Computed values

PBE+D3(BJ) run on W3S5Te (Cm), sheet, 1 layer finished: harmonic mean of the directional hole effective masses = 0.487 mₑ
DFT-LDA run on W2MoSi6 (Fmmm) finished: DOS within ~0.4 eV of EF = 0.134 states/eV per atom
GGA-PBE run on InGaNSb (R3m), (11-20) surface, 3.9 Å film finished: electron affinity = 3.34 eV
rev-vdW-DF2 run on alpha-stannous selenide (Pnma, #62), nanosheet, 1L finished: average distance from each atom to its closest neighbor = 2.719 Å, z_max − z_min of the atomic positions = 2.814 Å, cell parameter a = 4.275 Å, cell parameter along the b axis = 4.339 Å
r2SCAN meta-GGA run on monoclinic ordered Sb2Se1.5Te1.5(010) surface (C2/m, #12), 4.1 Å slab finished: electron affinity = 3.64 eV
DFT-LDA run on AlCu (R-3m), (11-20) surface, 5.5 Å film finished: DOS within ~0.2 eV of EF = 0.450 states/eV per atom
DFT-LDA run on orthorhombic Cd2Zn2SnGeO8 (Pmm2, #25) (remark: doubtful) finished: harmonic mean of the directional hole effective masses = 2.500 mₑ
GGA-PBEsol run on tetragonal RuRh2CoAl4(110) surface (P4mm, #99), 6.2 Å slab finished: specific surface energy = 2.35 J/m^2
DFT-LDA run on ZrGeSb (P4/nmm), (101) surface, 3.5 Å film finished: vacuum work function = 4.49 eV
r2SCAN meta-GGA run on β-Ge3N4 (P63/m) (remark: doubtful) finished: E_form = -0.20 eV per atom [expt.: Ge3N4 (phase not stated): formation enthalpy = -65.3 kJ/mol (298 K)]
GGA-PBE run on zircon-type lutetium orthoarsenate, Ge atom occupying an As lattice site, 1-in-8 replacement (remark: doubtful: it includes the strain energy of another functional's geometry) finished: energy of substitution = 0.57 eV
GGA-PBEsol run on hcp hafnium metal, substitutional Zr impurity, 1-in-36 replacement finished: cell parameter a = 3.155 Å, unit-cell parameter c = 5.000 Å, avg. dopant–NN distance (12 neighbors) = 3.134 Å, volume change per atom = 0.127 %
vdW-DF-C09 run on Ta2AsP (Imm2) finished: DOS within ~0.4 eV of EF = 0.205 states/eV per atom
HSEsol run on tetragonal zircon bismuth vanadium tetraoxide(110) surface (I41/amd, #141), 5.2 Å slab finished: electron affinity = 4.16 eV
r2SCAN meta-GGA run on monoclinic VW2Si4Ge2 (Cm, #8) finished: DOS within ~0.4 eV of EF = 0.279 states/eV per atom, energy of mixing ΔE_mix (reference states: VW2Si6 and VW2Ge6, both in space group C2/m) = 28.26 meV/atom
PET-OMat-S+D3(BJ) (machine-learned potential) run on InGa2AlO6 (R3), neutral Ga interstitial, 40-atom cell, from the pure elements finished: formation enthalpy = 5.91 eV
GGA-PBEsol run on orthorhombic TiMoCo2Si2 (Pmc21, #26) finished: cell volume per atom = 12.4 Å³ per atom
SevenNet-l3i5 (machine-learned potential) run on monoclinic Hf4GeSiN8 (C2/m, #12) finished: cell volume per atom = 12.0 Å³ per atom
vdW-DF-C09 run on Ba2SnPbO6, (100) film, about 9 Å thick finished: valence band maximum below the vacuum level = 5.76 eV
PET-OMat-S (machine-learned potential) run on hexagonal NbWS2Se2 (P-6m2, #187), neutral W antisite on the Nb site, 24 atoms per supercell, pure elements as reference (remark: doubtful: it includes the strain energy of another functional's geometry) finished: formation enthalpy = 0.47 eV
MACE-MPA-0 (machine-learned potential) run on trigonal GeSi11 (P3m1, #156), N atom occupying a Ge lattice site, 1-in-4 replacement finished: energy of substitution = 0.78 eV
GGA-PBE run on hexagonal molybdenum mononitride (P63/mmc, #194), neutral vacancy on the N sublattice, N-rich case, periodic cell with 32 atoms finished: formation enthalpy = 1.24 eV
DFT-LDA run on monoclinic Hf2TiS6 (C2/m, #12), nanosheet, 2-layer slab finished: cleavage energy = 0.28 J/m^2
GFN1-xTB (tight binding) run on NbWSSe3 (P3m1), Bi substituting for Se (site 1 of 3), 1 in 12 finished: DOS within ~0.4 eV of EF = 0.539 states/eV per atom
r2SCAN meta-GGA run on trigonal TiMo7N8 (P3m1, #156), F atom occupying a N lattice site (site 2 of 4), 1-in-16 replacement finished: cell parameter a = 5.763 Å, unit-cell parameter c = 5.643 Å, avg. dopant–NN distance (6 neighbors) = 2.373 Å, volume change per atom = 1.644 %
GGA-PBE run on Co2NiSi6 (Immm) finished: DOS within ~0.2 eV of EF = 0.236 states/eV per atom
TASK run on orthorhombic boron nitride (Fmm2, #42), neutral vacancy on the N sublattice, simulation box of 24 atoms finished: calculated width of the largest electronic gap close to EF = 2.989 eV, calculated energy of the lowest unoccupied state relative to the highest occupied state = 0.397 eV [expt.: undoped BN (hexagonal, P63/mmc): band gap = 6.4 eV (approximate)]
PET-MAD-S 1.6+D3(BJ) (machine-learned potential) run on 3R-MoS2 (R3m) finished: bulk modulus K = 60 GPa [expt.: bulk modulus = 49 GPa (3-layer polytype, powder, 300 K, synchrotron X-ray diffraction)]
SevenNet-0 (machine-learned potential) run on rhombohedral Hf2CN (R-3m, #166), P atom occupying a C lattice site, 1-in-7 replacement finished: energy of substitution = 0.78 eV
PBE0@PBE run on hexagonal zinc telluride(10-10) surface (P63mc, #186), 3.8 Å slab finished: calculated band-gap energy = 3.66 eV [expt.: ZnTe (P63mc): band gap = 2.3 eV (nanostructure, micro-photoluminescence of single nanowires at room temperature)]
GGA-PBEsol run on HfZrO4 (P-4m2), neutral Hf vacancy, 24-atom cell, from the pure elements finished: formation enthalpy = 16.82 eV
AM05 run on Sn2GeSiO8 (Cmmm), neutral O vacancy (next to 1 Ge, 1 Si and 1 Sn), 24-atom cell finished: calculated width of the largest electronic gap close to EF = 1.753 eV, calculated energy of the lowest unoccupied state relative to the highest occupied state = 1.753 eV